Si6O7Cl10 (P21/m): theory against experiment

Volume
- calculated, r2SCAN+rVV10: 20.98 Å³/atom
- expt.: 22.41 Å³/atom (203 K, diffraction)